Computed values

| crystal | symmetry | system | method | result | lab value |
|---|---|---|---|---|---|
| CdLiMgPt | F-43m | - | r2SCAN+rVV10 | formation energy from the elements -0.55 eV per atom | - |
| B4CoMn3 | Pm | - | r2SCAN | bulk modulus K 260 GPa | - |
| La2NiO6Ti | P21/m | - | r2SCAN+U | magnetic moment per atom 0.00 μ_B/atom | - |
| H2Zn | Cmce | - | rev-vdW-DF2 | crystal density 3.33 g cm⁻³; decomposition energy (negative if stable) 298 meV atom⁻¹ | - |
| MgSnSb2 | I-42d | temperature: 900, bands: hse06, carriers: electrons, doping: 19 | strained cells' stresses (r2SCAN) | longitudinal modulus used as AMSET input 65 GPa | - |
| (11-20)-oriented Ca2GeO6Ti surface | R3 | - | r2SCAN | surface energy σ 1.01 J m-2 | - |
| YPtAsO6 | P312 | temperature: 300 | Boltzmann equation in PET-MAD, on a structure that the potential relaxed and DFT didn't | average lattice thermal conductivity at 300 K from the Boltzmann transport equation with a machine-learned potential 14.81 W/(m·K); lattice thermal conductivity along the most conductive direction at 300 K from the Boltzmann transport equation with a machine-learned potential 17.72 W/(m·K); smallest principal value of the MLIP-based BTE lattice thermal conductivity tensor at 300 K 8.99 W/(m·K); κph anisotropy ratio (max/min, 300 K, MLFF + BTE) 1.97; average lattice thermal conductivity without isotope scattering at 300 K from the Boltzmann transport equation with a machine-learned interatomic potential 14.86 W/(m·K); average phonon linewidth-to-frequency ratio at 300 K from the Boltzmann transport equation with a machine-learned interatomic potential 0.75 % | - |
| AlGe4InNa2 | Cc | - | HSE06 | theoretical energy band gap 0.79 eV | - |
| Ti2Be17 | R-3m | - | r2SCAN | volume 8.8 Å3/atom | - |
| MnO | F-43m | temperature: 300, grain: 50 | Boltzmann equation in PET-OMat, on a structure that the potential relaxed and DFT didn't | relative coherence contribution to the lattice thermal conductivity at 300 K (BTE, machine-learned potential) 1.24 %; relative contribution of four-phonon processes to the scattering of heat-carrying modes at 300 K, from the Boltzmann transport equation with a machine-learned potential 14.1 %; mean free path above which phonons carry half of the heat at 300 K (Boltzmann transport, machine-learned potential) 71.9 nm; κ_lat (a axis, 300 K, MLIP-BTE) 39.23 W/(m·K); lattice thermal conductivity along the b axis at 300 K from the Boltzmann transport equation with a machine-learning potential 39.23 W/(m·K); c-axis phonon thermal conductivity κph at T = 300 K (Boltzmann transport equation, MLFF) 39.23 W/(m·K) | MnO (Fm-3m): thermal conductivity = 11 W/(m K) (298 K), thermal conductivity = 10 W/(m K) (single crystal, 310 K, Verneuil-grown, unannealed) |
| LaAsTe | Pnma | - | r2SCAN+rVV10 | volume 28.5 Å3/atom | volume = 28.05 Å³/atom (153 K, diffraction) |
| La2O | P4/mmm | - | r2SCAN | ρ(300 K) for 8 nm × 8 nm wire (r2SCAN, SOC-corrected where applicable) 61.7 μΩ cm; electron mean free time in the Drude model at 300 K 3.0 fs; Ziman resistivity ρe-ph at T = 77 K (r²SCAN plus SOC correction, if any) 11.61 μΩ cm; plasma energy ħω_p (r2SCAN) 5.31 eV; temperature coefficient of the phonon-limited resistivity at 300 K (r2SCAN, with any spin-orbit correction) 0.350 % per K; ratio of worst-direction to best-direction resistivity in r2SCAN, after any SOC correction 1.14 | - |
| F3N | Fd-3 | - | r2SCAN+rVV10 | volume 16.2 Å3/atom | - |
| zinc-blende AlAs | F-43m | - | HSE06 | theoretical energy band gap 2.09 eV | band gap = 2.17 eV (300 K) |
| BeLiP | Pnma | - | r2SCAN+rVV10 | magnetic moment per atom 0.00 μ_B/atom | - |
| MgPb3S4 | Pm-3m | - | r2SCAN+rVV10 | theoretical direct band gap 0.36 eV | - |